Simulation summary

Mn3Sn (P63/mmc) (spins ferromagnetic) was studied in PBE, where its net moment equals 1.31 μB/atom.
Within LDA, orthorhombic Ca<sub>3</sub>Mn<sub>2</sub>O<sub>7</sub> (Cmcm) is found to have a net moment of 0.50 μB/atom.
tetragonal Ti<sub>3</sub>VO<sub>8</sub> (P-4m2) (uniaxially strained by -1.5% along [001]) was studied in LDA, where its net moment equals 0.08 μB/atom.
monoclinic MnSe<sub>2</sub>O<sub>6</sub> (P2<sub>1</sub>/c) (uniaxially strained by -1.5% along [001]) was studied in r2SCANh, where its net moment equals 0.33 μB/atom.
Within r2SCAN, L21 MnFe<sub>2</sub>Al (at the lattice parameters of VFe<sub>2</sub>Al) is found to have a net moment of 1.63 μB/atom. In experiments on unstrained MnFe2Al (Fm-3m), the saturation moment per atom is 0.3425 μB (2 K, spontaneous magnetization).
rhombohedral Mn<sub>3</sub>FeSi<sub>4</sub> (R3) (+4.5% shear deformation between [1-100] and [0001]) was studied in PBEsol, where its net moment equals 0.32 μB/atom.
Within PBE, Co2Pd (P-3m1) (+1.5% uniaxial strain along [0001], other dimensions held) is found to have a net moment of 1.26 μB/atom.
orthorhombic Gd<sub>2</sub>Mo<sub>4</sub>Si<sub>3</sub>C<sub>3</sub> (Cmcm) was studied in PBE+U, where its net moment equals 0.00 μB/atom.
Within PBE, cubic Sc<sub>2</sub>MnS<sub>4</sub> (Fd-3m) (+1.6% [001] uniaxial strain, lateral dimensions fixed) is found to have a net moment of 0.71 μB/atom.
tetragonal Cu<sub>2</sub>Mn<sub>2</sub>PAs (P4mm) was studied in PBEsol, where its net moment equals 0.00 μB/atom.
Within rev-vdW-DF2, rhombohedral NiBrI (R3m) (-2% isotropic strain within the (0001) plane) is found to have a net moment of 0.00 μB/atom.
Within LDA, hexagonal TiCoGe (P-62m) is found to have a net moment of 0.00 μB/atom.
Within PBE, Ru2PtCoSi4 (Pm) is found to have a net moment of 0.04 μB/atom.
Within PBEsol, tetragonal Hf<sub>2</sub>CrCN<sub>2</sub> (I4/mmm) (at the lattice parameters of Hf<sub>2</sub>TiCN<sub>2</sub>) is found to have a net moment of 0.37 μB/atom.
Within rev-vdW-DF2, hexagonal CrPCl (P-6m2) (P = 2 GPa) is found to have a net moment of 0.78 μB/atom.
Within WC, FePb2TaO6 (Fm-3m) (-2% biaxial strain in the (111) plane) (remark: doubtful) is found to have a net moment of 0.50 μB/atom.
Within MS2, rhombohedral CoCu (R-3m) is found to have a net moment of 0.88 μB/atom.
cubic ZnCuIn<sub>4</sub>O<sub>8</sub> (F-43m) was studied in PBE+D3(BJ), where its net moment equals 0.07 μB/atom.
Within PBE, hexagonal CoRu<sub>3</sub> (P-6m2) (at the lattice parameters of CoCu<sub>3</sub>) (remark: doubtful) is found to have a net moment of 0.00 μB/atom.
Within WC, Co3Fe (R-3m) is found to have a net moment of 1.77 μB/atom.
NaCrAs2O7 (P21) was studied in r2SCAN, where its net moment equals 0.27 μB/atom.
Within TPSS, CoIr3Ni2Si3 (P3m1) is found to have a net moment of 0.20 μB/atom.
La2TiCoO6 (Fm-3m) was studied in r2SCAN, where its net moment equals 0.30 μB/atom.
Cs2NiO2 (I4/mmm) was studied in PBE, where its net moment equals 0.40 μB/atom.
tetragonal Fe<sub>2</sub>Co<sub>2</sub>N (P4/mmm) (ε<sub>biax</sub> = +1.6% in the (001) plane, all other strains zero) was studied in PBE, where its net moment equals 1.62 μB/atom.
BaMnPSb (I4/mmm) was studied in TPSS, where its net moment equals 0.00 μB/atom.
trigonal Pt<sub>2</sub>MnSe<sub>3</sub> (P-3m1) was studied in LDA, where its net moment equals 0.73 μB/atom.
tetragonal FeCo<sub>6</sub>Pt (P4/mmm) (-0.75% isotropic strain within the (110) plane) was studied in PBE, where its net moment equals 1.59 μB/atom.
Within HSE06, tetragonal Sr<sub>2</sub>TiRuO<sub>6</sub> (P4/mmm) (P = 6 GPa) (remark: doubtful) is found to have a net moment of 0.20 μB/atom.
monoclinic Li<sub>2</sub>Fe<sub>4</sub>OF<sub>8</sub> (Cc) was studied in PBE+U, where its net moment equals 0.00 μB/atom.
Within revPBE, monoclinic Hf<sub>2</sub>WTiO<sub>8</sub> (Pm) (-1.6% isotropic strain within the (001) plane) is found to have a net moment of 0.07 μB/atom.
Within SCAN, monoclinic HfV<sub>3</sub>O<sub>8</sub> (P2/m) is found to have a net moment of 0.25 μB/atom.